Calculated properties

Task: estimate the revPBE0 result for spinel ZnGa2O4 (external pressure of 1.5 GPa).
Answer: computed VBM–CBM gap 5.2 eV

Q: What does rVV10 give for In3GaSe3S (space group Cm) (+0.5% uniaxial strain along [001]) (remark: doubtful: the gap is so narrow that the bands may be crossed or inverted)?
A: The computed VBM–CBM gap is 0.1 eV.

Task: estimate the HSE06 result for AgSc2AsSe2 (space group I-4m2, No. 119) (+3% axial strain along [100] at fixed cross-section).
Answer: computed VBM–CBM gap 1.9 eV

Task: estimate the HSE06 result for LiCu3TiTe4 (space group P-43m, No. 215) (under biaxial strain of +4.5% in the (111) plane).
Answer: computed VBM–CBM gap 1.8 eV
As measured, unstrained LiCu3TiTe4 (P-43m) has a band gap of 1.34 eV (powder, diffuse reflectance).

Task: estimate the PBEsol result for Sr2AgCuS4 (space group C2/m, No. 12) (remark: doubtful: the gap is so narrow that the bands may be crossed or inverted).
Answer: computed VBM–CBM gap 0.0 eV

Q: What does B3LYP+SOC give for Li2HgSiS2Se2 (space group C2, No. 5)?
A: The computed VBM–CBM gap is 2.6 eV.

Q: What does HSE06 give for RbKPdH2 (space group I4mm, No. 107)?
A: The computed VBM–CBM gap is 1.7 eV.

Task: estimate the LDA result for Ga5PAs3Sb (space group R3m, No. 160) (at the lattice parameters of In5PAs3Sb).
Answer: computed VBM–CBM gap 0.0 eV

Q: What does HSE06 give for ZnHgTe2 (space group P3m1, No. 156) (under biaxial strain of -1.5% in the (11-20) plane)?
A: The computed VBM–CBM gap is 0.7 eV.

Q: What does r2SCAN give for InAl2GaAs2Sb2 (space group Pm, No. 6) (under biaxial strain of +1.5% in the (010) plane)?
A: The computed VBM–CBM gap is 0.3 eV.

Q: What does mBEEF give for KNaLi2Be4SbP3 (space group Cm, No. 8)?
A: The computed VBM–CBM gap is 1.0 eV.

Task: estimate the PBEsol result for Ti4CN3 (space group Pmmm, No. 47) (at the lattice parameters of Zr4CN3).
Answer: computed VBM–CBM gap 0.0 eV

Q: What does HSE06+D3(BJ) give for CdAsSe3 (space group R-3, No. 148)?
A: The computed VBM–CBM gap is 1.8 eV.

Task: estimate the HSE06 result for NaSnGaF6 (space group P3, No. 143) (at the lattice parameters of InSnGaF6).
Answer: computed VBM–CBM gap 5.3 eV

Q: What does r2SCAN give for La2O2BrI (space group P4mm, No. 99)?
A: The computed VBM–CBM gap is 3.9 eV.

Task: estimate the TPSS result for Ta3W2Ru (space group P4/mmm, No. 123).
Answer: computed VBM–CBM gap 0.0 eV

Q: What does rev-vdW-DF2 give for Pb3ZnSn2Te6 (space group Amm2, No. 38) (at the lattice parameters of Pb3CdSn2Te6)?
A: The computed VBM–CBM gap is 0.0 eV.

Task: estimate the LC-ωPBE result for SrCdH2O2F2 (space group Pm).
Answer: computed VBM–CBM gap 10.5 eV

Q: What does HISS give for Sr2NiCuSb2 (space group P-6m2, No. 187)?
A: The computed VBM–CBM gap is 0.0 eV.

Q: What does DSH give for CaCdF4 (space group I41/amd) (on the lattice of CaZnF4)?
A: The computed VBM–CBM gap is 10.0 eV.

Q: What does HSE06 give for AgCuCdSnS4 (space group I-4, No. 82)?
A: The computed VBM–CBM gap is 1.3 eV.

Q: What does vdW-DF3-opt2 give for TlPF4 (space group C2, No. 5)?
A: The computed VBM–CBM gap is 4.1 eV.

Q: What does LDA give for InGaAlAs3 (space group Imm2) (on the lattice of InGaAlP3)?
A: The computed VBM–CBM gap is 1.0 eV.

Task: estimate the PBEsol result for LiCa4P3N6 (space group Im-3m, No. 229) (at the lattice parameters of LiCa4B3N6).
Answer: computed VBM–CBM gap 0.0 eV

Q: What does r2SCAN give for LaSc3InN5 (space group Imm2, No. 44)?
A: The computed VBM–CBM gap is 0.5 eV.

Task: estimate the HSE06 result for MgYScHfO6 (space group R3, No. 146) (under biaxial strain of -2.4% in the (0001) plane).
Answer: computed VBM–CBM gap 6.4 eV

Q: What does rSCAN give for LaZn2Al2 (space group P4/mmm, No. 123)?
A: The computed VBM–CBM gap is 0.0 eV.

Q: What does PBEsol give for NbRh2Hg (space group I4/mmm, No. 139) (under biaxial strain of +1% in the (001) plane)?
A: The computed VBM–CBM gap is 0.0 eV.

Q: What does HSE06+D3(BJ) give for Ga2SeS (space group R3m, No. 160) (uniaxial [1-100] strain of -0.5%)?
A: The computed VBM–CBM gap is 1.8 eV.

Task: estimate the rSCAN result for YScIn2N4 (space group P4/mmm, No. 123) (+3.6% (001) biaxial strain, out-of-plane dimension fixed).
Answer: computed VBM–CBM gap 0.0 eV

Q: What does vdW-DF3-opt2 give for NaBaSb (space group P4/nmm, No. 129) (at the lattice parameters of NaBaAs) (remark: doubtful: the gap is so narrow that the bands may be crossed or inverted)?
A: The computed VBM–CBM gap is 0.0 eV.

Q: What does r2SCAN give for Cr2Fe (space group P-3m1, No. 164) (external pressure of 2.5 GPa) (remark: doubtful)?
A: The computed VBM–CBM gap is 0.0 eV.